| formula | symmetry | case | theory | remark | result | measured |
|---|---|---|---|---|---|---|
| layered perovskite Sr2MoO4 | I4/mmm | - | HSE06 | - | calculated electronic band gap 0.00 eV | band gap = 0 eV (a metal, no gap) |
| Ti2VSi6 (001) | C222 | 6.5 Å thick film | PBEsol | - | workfunction 3.73 eV | - |
| Cs2UBr6 (dicesium uranium hexabromide) | Fm-3m | - | r2SCAN | - | net spin moment 0.22 Bohr magnetons per atom | - |
| Sc3In2Te6 | C2/m | cadmium incorporated on the indium sublattice, on 1 of 6 sublattice sites | PBEsol | - | density of states within about 0.4 eV of the Fermi energy 0.261 states/eV per atom | - |
| Cd2Zn3S2Se3 | Imm2 | neutral sulfur antisite on the selenium site (next to 4 Zn), cell size N_atoms = 30 | HSE06 | - | calculated width of the largest electronic gap close to EF 2.021 eV; calculated E_gap (HOMO-LUMO) 2.021 eV | - |
| FeCo6Ni5 (001) | Immm | 15.5 Å thick film | r2SCAN | - | workfunction 4.57 eV | - |
| Ti2N (dititanium nitride) | P-31m | (10-11) surface plane, 6.5 Å thick film | HSE06 | doubtful: it includes the strain energy of another functional's geometry | γ_surf 2.37 J m-2 | - |
| ordered PbSe0.5Te0.5 (100) | Pmmn | 4.4 Å thick film | HSE06 | - | calculated electronic band gap 1.55 eV | bulk PbSe0.5Te0.5 (alloy, Fm-3m): band gap = 0.3 eV (300 K, optical gap) |
| Cd2AlGaAs2S2 | Pm | - | r2SCAN | - | excess enthalpy over a mechanical mixture of R3m CdGaAsS and R3m CdAlAsS 0.867 meV per atom | - |
| VPO5 (vanadium oxyphosphate) | - | neutral vacant vanadium site in a sheet, cell size N_atoms = 28 | LDA | doubtful | ionization potential 8.11 eV | - |
| CmAs | - | (001)-oriented film, thickness t ≈ 12 Å | PBEsol | - | net spin moment 3.49 Bohr magnetons per atom | - |
| VNi2Te3 | P2_1/m | ultrathin sheet, thickness 1 layer | LDA | doubtful: it includes the strain energy of another functional's geometry | ΔHf -0.14 eV atom⁻¹ | - |
| MnPd3Ga2 (110) | P4/mmm | 8.9 Å thick film | r2SCAN | - | γ_surf 1.02 J m-2 | - |
| Ca2ZrPbO6 | R3 | neutral lead interstitial, 40-site supercell, all Δμ = 0 relative to the elemental phases | PBEsol | - | formation enthalpy 3.90 eV | - |
| BaZnTiSe4 | - | (100)-oriented film, about 12 Å thick, orientation given in the ordered crystal's axes, with tellurium in place of the outermost selenium | WC | - | CBM depth below vacuum 4.25 eV | - |
| KGdS2 | R-3m | (11-20) surface, 6.1 Å film | PBEsol | - | calculated electronic band gap 1.14 eV | KGdS2 (R-3m): band gap = 3.76 eV (doped, band edge in photoluminescence excitation) |